K substituting for Ba (10-fold site) in Ba3VO5 (space group I4/mcm) (1 in 12) was studied in DFT (r2SCAN), where its net spin moment of the cell equals 3 μB and its largest spin moment on one atom equals 0.716 μB.
A Pb atom occupying an In lattice site (Pb_In) (site 1 of 5) in triclinic ordered In₀.₆₂₅Ga₀.₃₇₅Te₀.₂₅Se₀.₇₅ (space group No. 1) (1 in 10) was studied in HSE06+D3(BJ), where its calculated widest gap near the Fermi level equals 0.420 eV and its calculated gap between filled and empty levels equals 0.000 eV.
Within DFT-LDA, a neutral Se vacancy (V_Se) (next to 2 Cd and 2 Zn) in rhombohedral Cd₃Zn₄Se₇ (space group No. 146) (28-atom cell, from the pure elements) (remark: doubtful: it includes the strain energy of another functional's geometry) is found to have a defect formation energy of 3.1 eV.
A free-standing 2D crystal of monoclinic IrPS₃Se (space group No. 12) (2 layers) was studied in HSE06+D3, where its calculated band gap equals 2.5 eV.
Within DFT (r2SCAN), tetragonal AgCu₅Zn₄ (space group No. 123) (remark: doubtful: the k-mesh, or the interpolation on it, may be too coarse) is found to have a lattice constant a of 2.853 Å and a lattice constant c of 15.75 Å.
monoclinic Pb₄Sn₃S₅Se₂ (space group No. 8) was studied in hybrid DFT (HSE06), where its calculated gap between filled and empty levels equals 0.106 eV.
Within DFT (PBEsol), the tetragonal HoAu₂(001) surface (space group No. 139) (9.0 Å film) (remark: doubtful) is found to have a density of states within about 0.2 eV of the Fermi level of 2.523 states/eV per atom.
An As atom occupying a Bi lattice site (As_Bi) in tetragonal FeBi₂O₆ (space group No. 136) (1 in 8) was studied in DFT-LDA, where its density of states within about 0.4 eV of the Fermi level equals 0.346 states/eV per atom, its spin polarisation near the Fermi level equals 2.93 %, its net spin moment of the cell equals 15.58 μB and its largest spin moment on one atom equals 3.405 μB.
A neutral Mo vacancy (V_Mo) in orthorhombic WTiMo₂S₈ (space group No. 44) (24-atom cell) was studied in DFT-LDA (remark: doubtful: the cell, or its vacuum, may be too small for this result), where its density of states within about 0.4 eV of the Fermi level equals 0.466 states/eV per atom.
Within MS0, N substituting for C in Zr3C2S (space group P63/mmc) (1 in 16) (remark: doubtful: it includes the strain energy of another functional's geometry) is found to have a substitution energy of -1.4 eV.
A Cd atom occupying a Zn lattice site (Cd_Zn) in trigonal Zr₃IrRhAuZn₃ (space group No. 143) (1 in 9) was studied in DFT (r2SCAN), where its lattice constant a equals 7.343 Å, its lattice constant c equals 3.365 Å, its mean distance from the doped site to its 4 nearest neighbours equals 2.755 Å and its change in volume per atom equals 1.203 %.
Experiment gives TiO2 (Pbcn) an optical gap of 3.18 eV (nanostructure, roughly, taken as an indirect gap, at an unstated temperature, by EELS and diffuse reflectance, on a nanocrystalline powder). Within hybrid DFT (HSE06), an In atom occupying a Ti lattice site (In_Ti) in TiO₂-II (space group No. 60) (1 in 16) is found to have a calculated widest gap near the Fermi level of 3.668 eV, a calculated gap between filled and empty levels of 0.215 eV, a net spin moment of the cell of 0.999 μB and a largest spin moment on one atom of 0.302 μB.